| compound | space group | functional | volume [Å³/atom] | lab value |
|---|---|---|---|---|
| rhombohedral Co2ZrB | R-3m | DFT (PBE) | 12 | - |
| monoclinic Ni5MgO6 | C2/m | r2SCAN+U | 9 | - |
| tetragonal PbPt7 | I4/mmm | DFT (r2SCAN) | 16 | - |
| triclinic RuMg2LuO6 | P1 | DFT (r2SCAN) | 11 | - |
| orthorhombic NiCo2W | Ama2 | DFT (r2SCAN) | 12 | - |
| hexagonal Nb2GdB6 | P63/mmc | DFT (r2SCAN) | 10 | - |
| tetragonal Ta2NaKO6 | I4/mmm | DFT (r2SCAN) | 12 | - |
| trigonal CrLiF4 | P3 | DFT (r2SCAN) | 10 | - |
| antiperovskite Mg3PN | - | DFT (r2SCAN) | 14 | - |
| hexagonal PbHgBa | P63/mmc | DFT (r2SCAN) | 36 | - |
| orthorhombic NiMgGe | Cmcm | DFT (r2SCAN) | 14 | NiMgGe (Pnma): volume = 15.25 Å³/atom (293 K, diffraction) |
| hexagonal Ir2CaB | P6222 | DFT (PBE) | 16 | - |